Simulation summary

PET-MAD-S 1.6 (machine-learned potential) run on AgAl(11-20) in No. 166, 10.4 Å film finished: surface energy σ = 1.06 J m-2
HSE06@PBE run on zinc-blende InP in F-43m, (110) surface, 16.9 Å film finished: ionization potential = 5.56 eV; vs measured: ionisation energy 5.69 eV (zincblende, (110) face, 300 K, photoemission)
rev-vdW-DF2 run on GeTe, (11-20)-cut slab, about 8 Å thick, with Sn for the outermost Ge finished: nearest-neighbor distance averaged over all atoms = 2.903 Å, out-of-plane distance between the outermost atoms = 6.671 Å, shortest interatomic distance between a substituted site and the remainder of the film = 2.956 Å
HSE06@PBE run on InAl2P3(100) in No. 44, 5.9 Å film finished: electron affinity = 4.67 eV
DFT-PBEsol run on Mg2Ag4SiGeTe8 in No. 5 finished: hole eff. mass (directional harmonic avg.) = 0.158 m_e, excess enthalpy over a mechanical mixture of I-4 MgAg2GeTe4 and I-4 MgAg2SiTe4 = 0.422 meV atom⁻¹
DFT-PBEsol run on MgZnO2 in No. 156, point defect V_Zn (q = 0) (site 1 of 3), 36-atom cell finished: average outward movement of the atoms coordinating the defect site = 0.252 Å, maximum host-atom displacement = 0.258 Å
DFT-PBE run on 6H-ZnS(10-10), 7.8 Å film finished: electron affinity = 4.17 eV; vs measured: ZnS (cubic, F-43m): electron affinity 3.9 eV (298 K)
MACE-MPA-0+D3(BJ) (machine-learned potential) run on SnGeO4(110) in No. 109, 9.2 Å film finished: surface energy σ = 1.26 J m-2
DFT-HSE06 run on Ga3As2Sb(11-20) in No. 156, 4.1 Å film finished: ionization potential = 5.49 eV
PBE0@PBE run on orthorhombic Ta3N5 finished: computed band gap E_g = 3.02 eV
vdW-DF2 run on B2CTe in P3m1, sheet, 2 layers (remark: doubtful: differences from other cells or methods may come from unequal k-meshes, smearings or other settings) finished: electronic density of states near the Fermi level (within about 0.2 eV) = 0.241 states/eV per atom
DFT-PBEsol run on InGaAsSb(11-20) in No. 156, 4.3 Å film finished: surface energy σ = 0.43 J m-2
BLYP run on NbWO4 in No. 187 (remark: doubtful) finished: electronic density of states near the Fermi level (within about 0.4 eV) = 0.328 states/eV per atom
DFT-PBE run on Co2Ni2AsP3 in No. 25 (remark: doubtful: the cell and its end members may not have kept one structure) finished: excess enthalpy over a mechanical mixture of Pmma CoNiAs2 and Pmma CoNiP2 = 10.31 meV atom⁻¹
rev-vdW-DF2 run on TaMoS2Te2 in No. 156, point defect P_S (next to 3 Mo), 1 in 8 (remark: doubtful: the cells may differ in a second way, such as a distortion that only some of them made, so their differences needn't come from the stated change) finished: electronic density of states near the Fermi level (within about 0.4 eV) = 0.442 states/eV per atom
HSE06@PBE run on MgCdTe2 in I-42d, (110) surface, 9.1 Å film finished: computed direct band gap = 2.727 eV
DFT (LDA) run on NbW2MoSe8 in Pmm2, Sb substituting for Se (next to 2 Nb and 1 W), 12.5% Sb (remark: doubtful: the average over energy may be far from the value at the Fermi level itself, and can even change the other way) finished: electronic density of states near the Fermi level (within about 0.4 eV) = 0.280 states/eV per atom
WC run on RuCuGa4 in No. 47 finished: electronic density of states near the Fermi level (within about 0.4 eV) = 0.374 states/eV per atom
DFT (LDA) run on Cs4Pb4Br11Cl in No. 6 finished: hole eff. mass (directional harmonic avg.) = 1.296 m_e, excess enthalpy over a mechanical mixture of Pnma CsPbBr3 and Pnma CsPbCl3 = 2.332 meV atom⁻¹
MACE-MPA-0 (machine-learned potential) run on ThCoSn in No. 189, point defect Ga_Sn, 1 in 9 finished: ΔE_sub = 0.00 eV
HSE06@PBE run on Li2CdGeO4 in No. 20 finished: computed band gap E_g = 3.96 eV
DFT-PBE run on AlB2-type MgB2, point defect O_i (q = 0), 24-atom cell finished: electronic density of states near the Fermi level (within about 0.4 eV) = 0.179 states/eV per atom
MACE-MPA-0 (machine-learned potential) run on AgIn2 in No. 164 finished: atomic volume = 23.5 Å³/atom; vs measured: AgIn2 (I4/mcm): volume 22.17 Å³/atom (diffraction)
DFT-PBE run on brookite (TiO2), (010) surface plane, 9.3 Å film finished: electron affinity = 5.24 eV; vs measured: TiO2 (phase not stated): electron affinity 4.1 eV (from conduction band minimum versus vacuum)
DFT-PBE run on ScInAl2N4 in No. 166 (remark: without LO-TO splitting) finished: ω_max(Γ) = 703 1/cm
Vashishta (force field) run on alpha-cristobalite SiO2(100), 10.1 Å film finished: surface energy σ = 0.30 J m-2; vs measured: SiO2 (phase not stated): mean surface energy 0.2577 J/m² (powder, filler surface in air, sum of dispersion and polar components, gravimetric wetting measurement)
DFT-PBE run on TiGeO4 in Pnc2, Al substituting for Ti, 1 in 4 finished: cell spin magnetic moment = 0.999 μ_B, largest single-site spin moment (m_max) = 0.175 μ_B
PBE+D3(BJ) run on In2SeS in R3m, sheet, 1 layer finished: cleaving energy = 0.30 J m-2
DFT-PBEsol run on Li8PNH2 in I-4 finished: electron effective mass = 0.40 m_e
r²SCAN+SOC run on Pt4SiGe3 in No. 6 (remark: doubtful: it includes the strain energy of another functional's geometry) finished: enthalpy of formation = -0.49 eV/atom
PW91 run on Ti2SiGe3(100) in No. 5, 8.7 Å film finished: work function = 4.26 eV
DFT (LDA) run on beta-MnO2 in No. 136, point defect V_Mn (q = 0), 24-atom cell, O-rich (remark: doubtful: it includes the strain energy of another functional's geometry) finished: formation energy E_f = 1.84 eV